DFT results

At the r²SCAN+U level, spinel zinc manganese oxide shows an a of 5.721 Å and a unit-cell parameter c of 9.265 Å. In experiments on ZnMn2O4 (I41/amd), a = 5.74, c = 9.15 Å (hetaerolite). At the AM05 level, CsGeB3O7 (Pna21, orthorhombic) shows an a of 9.638 Å, a unit-cell edge length b of 10.148 Å and a unit-cell parameter c of 7.044 Å. Experimentally, CsGeB3O7 (Pna21) has a = 9.542, b = 9.823, c = 7.009 Å (293 K, diffraction, on the paper's own axes). According to PBEsol, antifluorite Li2Se (Fm-3m) has an a of 5.945 Å. In experiments on Li2Se (Fm-3m), a = 6.01 Å (cF12). According to r²SCANh, chromium monoboride (Cmcm, orthorhombic) has an a of 2.897 Å, a unit-cell edge length b of 7.839 Å and a unit-cell parameter c of 2.925 Å. Experimentally, CrB (Cmcm) has a = 2.967, b = 7.853, c = 2.927 Å (polycrystal, X-ray diffraction, on the paper's own axes). At the OFR2 level, HoPt3 (Pm-3m) shows an a of 4.056 Å. When it is measured, a = 4.064 Å (diffraction). According to RPBE, gadolinium hexaboride (Pm-3m, cubic) has an a of 4.142 Å. Experiment gives GdB6 (Pm-3m) a = 4.115 Å (CaB6 type). According to B3LYP, VLaI5O16 (P21/c, monoclinic) has an a of 7.728 Å, a unit-cell edge length b of 18.422 Å, a unit-cell parameter c of 12.898 Å and a β of 124.22 °. At the HSE06 level, TbIG garnet shows an a of 12.396 Å. Experiment gives it a = 12.436 Å (garnet, 298 K). According to HSEsol, C40 niobium disilicide has an a of 4.751 Å and a unit-cell parameter c of 6.539 Å. In the lab, it shows a = 4.8, c = 6.6 Å (hexagonal). At the LDA level, ZnY2BaO5 (Pnma, orthorhombic) shows an a of 12.126 Å, a unit-cell edge length b of 5.616 Å and a unit-cell parameter c of 6.949 Å. In experiments on it, a = 12.324, b = 5.706, c = 7.068 Å (diffraction, on the paper's own axes). At the vdW-DF-cx level, SrCd2Sb2 (P-3m1) shows an a of 4.715 Å and a unit-cell parameter c of 7.728 Å. Experiment gives it a = 4.709, c = 7.822 Å (diffraction). At the r2SCAN level, Pb2Nb2O15Se4 (C2/c, monoclinic) shows an a of 26.687 Å, a unit-cell edge length b of 7.072 Å, a unit-cell parameter c of 7.703 Å and a β of 94.40 °. At the SCAN level, sodium triborate (P21/c, monoclinic) shows an a of 8.862 Å, a unit-cell edge length b of 11.062 Å, a unit-cell parameter c of 12.026 Å and a β of 90.33 °. At the r²SCANh level, chalcopyrite magnesium silicon diphosphide (I-42d, tetragonal) shows an a of 5.714 Å and a unit-cell parameter c of 10.176 Å. In experiments on it, a = 5.718 Å (chalcopyrite, 298 K). At the HSE06 level, EuB6 (Pm-3m) shows an a of 4.167 Å. Experimentally, it has a = 4.17 Å (cubic). At the vdW-DF-cx level, antimony arsenide (R3m, rhombohedral) shows an a of 4.064 Å and a unit-cell parameter c of 10.642 Å. As measured, it has a = 4.066, c = 10.889 Å (single crystal, 295 K, single-crystal X-ray diffraction).